CNbSnTi (P6$_3$mc)
functional: PET-MAD-S 1.6 (machine-learned potential)
average volume per atom: 15 A^3/atom

ordered VTe$_{1.75}$Se$_{0.25}$ (P3m1)
functional: r2SCAN+D3(BJ)
average volume per atom: 25 A^3/atom

Ba$_2$FN$_2$ (C2/c), +1% biaxial strain in the (001) plane
functional: PBEsol
average volume per atom: 19 A^3/atom

V3Pd2 (I4/mmm)
functional: BEEF-vdW
average volume per atom: 14 A^3/atom

Al$_6$CuPdSr$_2$ (Amm2)
functional: HSE06
average volume per atom: 21 A^3/atom

Br$_2$CaClCs (Cmmm)
functional: PBEsol+D3(BJ)
average volume per atom: 31 A^3/atom

Ir$_3$NiSc$_4$ (I4/mmm)
functional: PBEsol
average volume per atom: 16 A^3/atom

ordered Hg$_{0.4}$Zn$_{0.6}$Se$_{0.8}$Te$_{0.2}$ (R3m), +0.5% biaxial strain in the (0001) plane
functional: HSE06
average volume per atom: 27 A^3/atom

Cd$_2$MgS$_3$ (P3m1), -3% biaxial strain in the (0001) plane
functional: MACE-MPA-0 (machine-learned potential)
average volume per atom: 24 A^3/atom

Zn3HgSe4 (P-43m)
functional: PBEsol
average volume per atom: 24 A^3/atom

h-Al$_2$Ti, -2% biaxial strain in the (100) plane
functional: r²SCAN
average volume per atom: 15 A^3/atom
lab value: unstrained Al2Ti (Cmmm): volume = 16.09 Å³/atom (diffraction)

ScZrPSe (R3m)
functional: LDA
average volume per atom: 19 A^3/atom

Pt2Ni2CuRu3 (Fmmm), +2% biaxial strain in the (001) plane
functional: PBEsol
average volume per atom: 13 A^3/atom

Ag$_2$InSc$_3$ (P4/mmm)
functional: HISS
average volume per atom: 21 A^3/atom

AlPTeZn (R3m)
functional: HSE06
average volume per atom: 24 A^3/atom

BiKO$_6$Sc$_2$ (R3), at 8 GPa
functional: SevenNet-0 (machine-learned potential)
average volume per atom: 13 A^3/atom